First-principles data

Task: estimate the DFT (PBEsol) result for C2SiV in P63mc, No. 186.
Answer: volume 10.8 Å³ per atom

Q: What does MACE-MPA-0 (machine-learned potential) give for Br2HMgRb in Pmmm, No. 47?
A: The volume is 25.2 Å³ per atom.

Task: estimate the vdW-DF-cx result for NiRu3 in Immm, No. 71 (pressurized to 4.5 GPa).
Answer: volume 12.8 Å³ per atom

Q: What does DFT (PBE) give for NbTe4 (niobium tetratelluride) in P4/mcc, No. 124?
A: The volume is 30.4 Å³ per atom.
Experiment gives it a volume of 27.67 Å³/atom (diffraction).

Q: What does SevenNet-0 (machine-learned potential) give for ZrSiC2 in P3m1?
A: The volume is 13.3 Å³ per atom.

Q: What does DFT (PBE) give for CoCrHf9Mo3 in P63/mmc, No. 194?
A: The volume is 19.2 Å³ per atom.

Q: What does rev-vdW-DF2 give for MoNbSe6Sn in P3m1, No. 156?
A: The volume is 22.6 Å³ per atom.

Q: What does PET-MAD-S 1.6+D3(BJ) (machine-learned potential) give for half-Heusler TiPtGe in F-43m (-0.8% biaxial strain in the (001) plane)?
A: The volume is 17.2 Å³ per atom.

Q: What does DFT-LDA give for ordered Sn0.6Ge0.4 in R-3m, No. 166?
A: The volume is 23.1 Å³ per atom.

Q: What does SCAN give for CuNiPdSn in F-43m, No. 216 (pressurized to 2.5 GPa)?
A: The volume is 14.0 Å³ per atom.

Q: What does PBEsol+D3 give for defect stannite zinc indium selenide?
A: The volume is 25.5 Å³ per atom.
Measurements on ZnIn2Se4 (I-4) find a volume of 26.60 Å³/atom (diffraction).

Q: What does DFT-LDA give for MoN2Zr in P-3m1, No. 164 ((11-20) in-plane biaxial strain of +3%)?
A: The volume is 11.1 Å³ per atom.